Computed values

- YGa2 intermetallic in Cmcm, #63, constrained to the ScGa2 lattice: r²SCAN density of states within about 0.2 eV of the Fermi level 0.467 states/eV per atom
- ordered LaNiGe0.5Si0.5 in P-6m2, #187: PET-OMat-S (machine-learned potential) shear modulus (Hill average) 23.82 GPa, Young's modulus (Hill average) 65.40 GPa, elastic constant C11 126.6 GPa, elastic constant C12 92.62 GPa, elastic constant C13 59.63 GPa, elastic constant C33 106.7 GPa
- Mo2AlRh in Cmmm: MS-PBEl (remark: doubtful) density of states within about 0.2 eV of the Fermi level 0.648 states/eV per atom, mean Fermi velocity 4.683 10⁵ m/s
- Fe2Si (diiron silicide) in P-3m1, #164, strained +1.5% in shear between [0001] and [11-20]: PBEsol+DMFT largest lasting moment of a d shell in the paramagnet 2.299 μB, largest instantaneous moment of a d shell 2.572 μB
- ordered KAgSe0.5Te0.5 in P-6m2, #187: N12 elastic constant C44 10.75 GPa, Poisson's ratio (Hill average) 0.267, longitudinal speed of sound in a polycrystal 3.106 km/s, transverse speed of sound in a polycrystal 1.752 km/s, elastic Debye temperature 187.3 K
- Ta3W2Cu in P4/mmm: WC calculated band gap 0.00 eV
- B2 cobalt aluminide in Pm-3m, #221, strained +1.5% in shear between [001] and [110]: HSE06 (remark: without LO-TO splitting) top optical phonon 353 cm-1
- anti-NiAs-type niobium nitride, +1.5% [1-100] uniaxial strain: HSE06 volume 10.5 Å³/atom; vs experiment: unstrained NbN (P63/mmc): volume = 10.55 Å³/atom (diffraction)
- PbCd5S6 in R3, on the lattice of PbCd5Se6: HSE06 calculated band gap 1.67 eV
- chalcopyrite zinc germanium phosphide in I-42d, #122, +1% biaxial strain parallel to (110): r²SCAN strain normal to the (110) plane -0.492 %
- BaSr5Si2O10 in Fmm2: evGW@r²SCAN calculated smallest direct gap 6.129 eV
- ScAlRh2 intermetallic in Fm-3m, #225, constrained to the ScZrRh2 lattice: SevenNet-l3i5 (machine-learned potential) lowest optical phonon at the zone centre (negative if imaginary) 96.90 cm⁻¹
- PtPdNi2 intermetallic in Cmmm, #65: LDA density of states within about 0.4 eV of the Fermi level 1.643 states/eV per atom, spin polarisation near the Fermi level -38.93 %, largest spin moment on one atom 0.702 μB
- C1 N1 in Pnnm, #58, -4.5% biaxial strain parallel to (010): r²SCAN lowest optical phonon at the zone centre (negative if imaginary) 374.0 cm⁻¹
- monoclinic tungsten diphosphide, +1.5% biaxial strain parallel to (100): r²SCAN lowest optical phonon at the zone centre (negative if imaginary) 131.7 cm⁻¹
- Cs1 F6 Rb1 Te1 in P3, #143, +1% biaxial strain parallel to (0001): r²SCAN volume 19.0 Å³/atom
- S1 Te1 W1 in R3m, #160, -1% biaxial strain parallel to (0001): optB88-vdW volume 21.7 Å³/atom
- ordered Mg0.5Hg0.5GeAs2 in I-4, #82, +2.4% [001] uniaxial strain: BEEF-vdW (remark: without LO-TO splitting) top optical phonon 274 cm-1
- hexagonal diamond tin in P6_3/mmc, #194, -1.5% biaxial strain parallel to (0001): vdW-DF2 density of states within about 0.2 eV of the Fermi level 0.120 states/eV per atom, energy relative to the unstrained cell 4.087 meV/atom, mean in-plane stress, positive in tension -1.070 GPa
- CsSnF3 (cesium tin fluoride) in R3c, #161: r²SCAN density 4.398 g/cm³, mean distance to the nearest neighbour 2.255 Å, lattice constant a 7.168 Å, lattice constant c 15.71 Å, mean distance from the Sn site to its 6 nearest neighbours 2.537 Å
- Hg2SeTe in I-42d: revTPSS (remark: doubtful: it includes the strain energy of another functional's geometry) energy of formation -0.12 eV/atom
- ordered In0.2Al0.8Sb in I-4m2, #119, (001) plane strained biaxially by -2.4%, remaining dimensions unchanged: optB86b-vdW calculated smallest direct gap 1.075 eV
- barium copper arsenide BaCu4As2 in R-3m, #166: PBEsol energy of formation -0.35 eV/atom
- chalcopyrite silver aluminum sulfide in I-42d, #122: rMS-RPBEl volume 21.7 Å³/atom; vs experiment: volume = 20.80 Å³/atom (diffraction)
- TaIrGe in F-43m, +0.8% biaxial strain in the (110) plane: PBEsol on HSE06 bands + spin-orbit coupling electron mobility at 300 K (mean over directions) 510.7 cm²/(V s)
- silver indium antimonide AgInSb in Ima2, #46: PBEsol lowest optical phonon at the zone centre (negative if imaginary) 35.61 cm⁻¹, electron-phonon coupling constant λ 1.048, electrons' mean free path at 300 K 3.877 nm
- ordered MnAl1.5In0.5 in Fmmm, #69: PBEsol net moment 0.42 μB/atom
- tantalum vanadium nitride TaVN in P-3m1, #164, constrained to the TaNbN lattice: PBEsol resistivity times mean free path, ρλ (along c) 13.71 10⁻¹⁶ Ω m²
- Be3 Cd2 S3 Se2 in Imm2, #44: r²SCAN (remark: doubtful) hole mass (harmonic mean over directions) 0.471 m_e
- GaAl2P2As in I-4m2: PBEsol+D3 calculated band gap 1.39 eV
- aluminum lead oxide AlPbO3 in P-31m, #162, +0.5% [11-20] uniaxial strain: HSE12 calculated band gap 1.80 eV
- B1 Ga2 In1 Sb4 in Pm, #6, +3% biaxial strain parallel to (001): r²SCAN longest distance from In to its first shell of neighbours 2.809 Å, strain normal to the (001) plane -1.431 %